Simulation summary

CrKO6Os(11-20) surface [P312], film 10.2 angstroms in thickness / r2SCAN meta-GGA (remark: not the ground state) / ionization potential (IP) 5.8 eV
ClSSc [Pmmn], two-dimensional crystal, 1L / G0W0+BSE / binding energy E_bind of the lowest momentum-direct exciton 0.930 eV / lowest bright exciton energy 3.734 eV
AsLaP [P21/c], Ge substituting for As (Ge_As), 12.5% Ge doping / r2SCAN meta-GGA / lattice parameter a 4.160 Å / length of lattice vector b 6.822 Å / c lattice constant 10.64 Å / avg. dopant–NN distance (2 neighbors) 2.459 Å / relative variation of the volume per atom -0.353 %
Pt2Si2TiZr(11-20) surface [R3m], film 4.2 angstroms in thickness / r2SCAN+SOC / calculated band-gap energy 0.0 eV
WRu3Si2 [P4/mmm] / HSE06 hybrid DFT / C33 524.2 GPa / C44 104.8 GPa / Hill-averaged Poisson ratio 0.306
O9Te4 [R-3], Bi substituting for Te (Bi_Te) (6-fold site), substitution level 1/8 / EV93 / net μ_spin per cell 0.995 μB / maximum local spin moment 0.067 μB
Br2O6Sr [Cc] / r2SCAN+rVV10 / calculated largest spacing between adjacent energy levels near the Fermi level 4.760 eV / calculated E_gap (HOMO-LUMO) 4.760 eV
Cu2S3Si [Cm], Cl substituting for S (Cl_S) (next to 3 Cu and 1 Si), substitution level 1/18 / DFT-LDA (remark: doubtful: the moment doesn't fit the electron count, so bands are partly filled on this k-mesh) / net μ_spin per cell 0.886 μB / maximum local spin moment 0.150 μB
C6GeSi6Sn [Cm], neutral C on the Si site (C_Si) (site 1 of 6), 28-atom host supercell, chemical potentials taken from the elemental phases / HSE06 hybrid DFT (remark: doubtful: it includes the strain energy of another functional's geometry) / defect formation energy 5.0 eV
Pt6SiY2 [R-3m] / r2SCAN meta-GGA / mean atomic volume 18 Å^3/atom
MnCuO2 [I4122] / GGA-PBEsol / electronic DOS in a window of about ±0.4 eV centered on the Fermi energy 0.494 states/eV per atom / spin polarization near the Fermi level 6.60 % / maximum local spin moment 2.969 μB; vs experiment: MnCuO2 (triclinic, magnetically ordered, P-1): ordered moment 3.05 μB (powder, for Mn, earlier neutron diffraction)
Mo4S3Se2Te3 [Pm] / ωB97X / calculated largest spacing between adjacent energy levels near the Fermi level 5.622 eV / calculated E_gap (HOMO-LUMO) 5.622 eV
NiSi4Zr4 [C2/m], neutral Si vacancy (V_Si) (9-fold site), 27-atom host supercell, chemical potentials taken from the elemental phases / r2SCAN meta-GGA / defect formation energy 3.1 eV
LaPt4Ag [F-43m], Ni substituting for Pt, 1 in 16 / MS0 / electronic DOS in a window of about ±0.4 eV centered on the Fermi energy 0.610 states/eV per atom
WTi3Mo2C6 [C2/m], (110) surface, 8.6 Å film / HSE06 hybrid DFT (remark: doubtful: it includes the strain energy of another functional's geometry) / surface energy γ 2.4 J m-2
Al4GaIr [I41/amd] / r2SCAN meta-GGA / electronic DOS in a window of about ±0.4 eV centered on the Fermi energy 0.315 states/eV per atom
CaMg2S3(11-20) surface [P-3m1], film 9.4 angstroms in thickness / N12 / calculated smallest valence-to-conduction band gap at the same k-point 2.127 eV
CsVCl6 [C2/m], (010) surface, 10.3 Å film / r2SCAN meta-GGA / CBM depth below vacuum 6.4 eV
AuPd6Zn [P4/mmm], neutral Pd on the Au site (Pd_Au), 32-atom host supercell, chemical potentials taken from the elemental phases / MACE-MPA-0 (machine-learned potential) / defect formation energy 0.2 eV
Cu8Pd, (100)-oriented film, approximately 12 Å thick, {110} in cubic notation / MS-PBEl / WF 4.3 eV
NiTi(010) surface [Pnma], film 6.1 angstroms in thickness / DFT-LDA / WF 4.1 eV
N4Sc3Zr2(10-11) surface [R-3m], film 5.5 angstroms in thickness / HISS / calculated band-gap energy 0.0 eV
Ge3HfLa(11-20) surface [P63/mmc], film 6.4 angstroms in thickness / HSE06 hybrid DFT (remark: doubtful: it includes the strain energy of another functional's geometry) / surface energy γ 1.3 J m-2
AgK2LiSe2 [P-4m2] / GGA-PBEsol / modulus of rigidity (Hill average) 15.63 GPa / Young's modulus (Voigt–Reuss–Hill average) 39.78 GPa / energy of mixing ΔE_mix (reference states: KAgSe and KLiSe, both in space group P4/nmm) -11.04 meV per atom / Hill-averaged Poisson ratio 0.273 / longitudinal sound velocity v_l (polycrystalline) 3.563 km s⁻¹ / polycrystalline transverse sound velocity 1.991 km s⁻¹